YNi2Al2(100) (I4/mmm, tetragonal), thickness t = 5.9 Å
functional: DFT (LDA)
density of states within about 0.2 eV of the Fermi level: 0.675 states/eV per atom

Ti5GeSi2 (Ama2, orthorhombic), point defect V_{Ge}^{0}, relative to the pure elements, supercell of 32 atoms
functional: optB88-vdW
remark: doubtful: it includes the strain energy of another functional's geometry
defect formation energy: 3.49 eV

La6CoZn2 (P-62m), Cd substituting for Zn, 1 in 6
functional: WC
density of states within about 0.4 eV of the Fermi level: 1.220 states/eV per atom

VN (vanadium(III) nitride) (I4_1md, tetragonal), (110) face, thickness t = 4.7 Å
functional: HISS
theoretical band gap: 1.39 eV
measured: bulk VN (NaCl type, Fm-3m): band gap = 0 eV (a metal, no gap)

Nb3In (P4/mmm), Hg substituting for In, 1 in 8
functional: SOGGA11
density of states within about 0.4 eV of the Fermi level: 0.648 states/eV per atom

Sr2AgO2Br(11-20) (R-3m, rhombohedral), thickness t = 6.0 Å
functional: r²SCAN+D3(BJ)
surface energy: 0.81 J/m2

CuAg3Zn2Si2S8 (P1)
functional: DFT-r2SCAN
hole mass (harmonic mean over directions): 0.905 m_e
energy of mixing from Cu2ZnSiS4 and Ag2ZnSiS4 in the Pmn21 structure: 10.64 meV/atom

Mg4ScSe5 (I4/mmm, tetragonal), point defect Ca_{Mg} (site 2 of 2), 1 out of 20
functional: DFT-r2SCAN
substitution energy: -1.66 eV

michenerite (PdBiTe)
functional: vdW-DF3-opt1
remark: doubtful: it includes the strain energy of another functional's geometry
energy of formation: -0.32 eV/atom

TiCo3 (I4/mmm)
functional: DFT-PBEsol
volume: 11.3 Å³/atom
measured: TiCo3 (Pm-3m): volume = 11.38 Å³/atom (diffraction)

TiRh2Al3(110) (P4/mmm, tetragonal), thickness t = 6.2 Å
functional: r²SCAN+SOC
surface energy: 1.99 J/m2

Pt3Pd2 (I4/mmm, tetragonal)
functional: WC
density of states within about 0.2 eV of the Fermi level: 1.914 states/eV per atom